Computed values

[PET-OMat-S (machine-learned potential)] TiNb2Sb in Ama2: lowest zone-centre optic mode frequency (negative when imaginary) = 94.99 cm^-1
[MS2] cubic NbCo2Sn in Fm-3m (remark: doubtful: it includes the strain energy of another functional's geometry): ΔE_f = -0.33 eV/atom
[r²SCAN] rhombohedral Al7N2P5 in R3m (remark: without LO-TO splitting): highest Γ-point phonon frequency = 743 cm^-1
[r²SCAN] triclinic In5GaAs3PSb2 in P1, biaxially strained by -2.4% in the (010) plane: maximum distance from Ga to its first-shell neighbors = 2.490 Å, strain perpendicular to the (010) plane = 2.426 %
[evGW@r2SCAN] zircon-type ScVO4 in I41/amd: computed minimum direct band gap = 5.507 eV [observed: optical gap = 3.49 eV (77 K, lowest band of the luminescence excitation spectrum)]
[r²SCAN] half-Heusler TiPtGe in F-43m, +1.5% uniaxial strain along [110], other dimensions held: static ε_r = 22.9
[HLE16] rhombohedral CaSc2SnO6 in R3 (remark: doubtful): harmonic average of the effective mass of holes over crystal directions = 3.784 m_0
[vdW-DF-cx] cubic Rb2NaBaF6 in Fm-3m: ΔE_f = -2.92 eV/atom
[rVV10] trigonal Ta2MoSe4Te2 in P3m1, -3.6% [11-20] uniaxial strain: density of states within about 0.2 eV of the Fermi energy = 0.627 states/eV per atom, E_strained − E_unstrained = 12.10 meV atom⁻¹, uniaxial normal stress (compression negative) = -4.527 GPa
[PET-MAD-S 1.6+D3(BJ) (machine-learned potential)] rhombohedral MgZnO2 in R3m, at a pressure of 2.5 GPa: directionally averaged lattice thermal conductivity κ_L at 300 K = 47.60 W/(m K), phonon thermal conductivity perpendicular to the c-axis at 300 K = 53.84 W/(m K), lattice thermal conductivity in the c direction at 300 K = 35.12 W/(m K), mean phonon thermal conductivity κ_ph at 300 K, excluding phonon-isotope scattering = 52.29 W/(m K)
[r2SCAN-L] tetragonal Ir3In2Al in P4/mmm: density of states within about 0.2 eV of the Fermi energy = 0.327 states/eV per atom
[r²SCAN] tetragonal La2Y2Sn2O in I4/mmm: density of states within about 0.2 eV of the Fermi energy = 1.046 states/eV per atom